DFT results

## MgV2O6 [C2/m]
DFT (PBEsol) results
cell volume per atom: 13.1 Å³/atom
experimental value: volume 11.28 Å³/atom (diffraction)